Simulation summary

At the PBE level, ZrN (zirconium mononitride) (space group P6_3/mmc) shows a density of electronic states g(E) within roughly 0.4 eV on either side of the Fermi level of 0.267 states/eV per atom. At the revPBE+SOC level, the α-germanium monotelluride(11-20) surface (space group R3m) (4.2 Å film) shows an E_vac − E_CBM of 3.88 eV. Measurements on GeTe (R3m) find an electron affinity of 4.2 eV (2e+20 carriers per cm³, from Al-Al2O3-GeTe junction, tunnelling). At the revPBE+D3(BJ) level, InBPAs (space group P3m1) shows a density of electronic states g(E) within roughly 0.4 eV on either side of the Fermi level of 0.083 states/eV per atom. At the r2SCAN level, a neutral Si-site vacancy (VSi) in strontium silver silicide (SrAg2Si2) (space group I4/mmm) (25-atom cell) shows an avg. 1NN radial relaxation around the defect (+ outward, − inward) of 0.132 angstrom and a max. displacement of host atoms of 0.156 angstrom. According to PBE+D3(BJ), NbMoW2S3Se5 (space group Pm) has a density of electronic states g(E) within roughly 0.4 eV on either side of the Fermi level of 0.248 states/eV per atom and an enthalpy of mixing ΔH_mix from the Pm end members NbW3S3Se5 and NbMo3S3Se5 of -1.220 meV atom⁻¹. At the r2SCAN level, the rock salt scandium monosulphide(110) surface (10.9 Å film) shows a workfunction of 2.86 eV. According to HSE06, the (110) surface of HfSiO4 (space group F-43m) (5.9 Å film) has a calculated E_gap of 6.13 eV. As measured, bulk HfSiO4 (amorphous) has a band gap of 6.0 eV. According to PBEsol, C49 HfSi2 (space group Cmcm) has a lattice constant a of 3.654 angstrom, a length of lattice vector b of 14.38 angstrom and a length of lattice vector c of 3.636 angstrom. As measured, it has a = 3.672, b = 14.57, c = 3.641 Å (diffraction, on the paper's own axes). At the PBEsol level, a P-for-S substitution (PS) (4-fold site) in silver tantalum sulfide (AgTaS3) (space group Cmcm) (1 in 18) shows a ΔE_sub of 1.39 eV. According to SevenNet-l3i5 (machine-learned potential), silver copper aluminum oxide (AgCuAl2O4) (space group P-6m2) has a lowest Γ-point phonon frequency excluding acoustic modes (imaginary reported as negative) of 53.73 cm-1. According to PBEsol, Ga4PN3 (space group P-43m) has an atomic volume of 13.3 A^3/atom. According to optB86b-vdW, C54 titanium disilicide has a density of electronic states g(E) within roughly 0.2 eV on either side of the Fermi level of 0.358 states/eV per atom.